Calculated properties

When hexagonal Fe2BP3O12 in P63/m, hexagonal is calculated with RPBE, the formation energy per atom is -1.82 eV/atom.
When LiCl (Fm-3m) is measured, the formation enthalpy is -408.8 kJ/mol (cubic, 298 K). When rock-salt LiCl in Fm-3m is calculated with HSE06+D3, the formation energy per atom is -2.09 eV/atom.
When trigonal cesium hexafluorohafnate (Cs2HfF6) in P-3m1, trigonal is calculated with MS2, the formation energy per atom is -3.43 eV/atom.
In the lab, TiB (Pnma) shows a formation enthalpy of -160.25 kJ/mol (single crystal, 298.15 K, reduced from 2340 K using estimated entropy and heat capacity; uncertainty 38 kJ/mol, Knudsen effusion mass spectrometry). When FeB-type titanium monoboride is calculated with AM05, the formation energy per atom is -0.89 eV/atom.
When LaBr3 (P63/m) is measured, the formation enthalpy is -907.09 kJ/mol (298 K). We ran r2SCAN+rVV10 on hexagonal lanthanum bromide and found that its formation energy per atom is -2.30 eV/atom.
Experimentally, LiFePO4 (Pnma) has a formation enthalpy of -2.393 eV/atom (high-temperature drop calorimetry). When alpha-lithium iron phosphate is calculated with r2SCAN+D3 (remark: D3 may have made this false), the formation energy per atom is -2.26 eV/atom.
We ran LDA on C14 Os2Sc and found that its formation energy per atom is -0.37 eV/atom.
Experimentally, Y2S3 (P21/m) has a formation enthalpy of -1180 kJ/mol (298 K). When delta-yttrium sulfide is calculated with r2SCAN+D4, the formation energy per atom is -2.42 eV/atom.
When high-temperature Ru2Ge3 is calculated with revTPSS, the formation energy per atom is -0.42 eV/atom.
As measured, MgSiO3 (R-3) has a formation enthalpy of -1490 kJ/mol (ilmenite, 298 K). We ran vdW-DF2 on akimotoite (magnesium metasilicate) and found that its formation energy per atom is -2.87 eV/atom.
When orthorhombic lithium gallium selenide is calculated with vdW-DF-cx, the formation energy per atom is -0.88 eV/atom.
When tetragonal Hf-Ag compound HfAg in P4/nmm, tetragonal is calculated with vdW-DF3-opt2, the formation energy per atom is -0.14 eV/atom.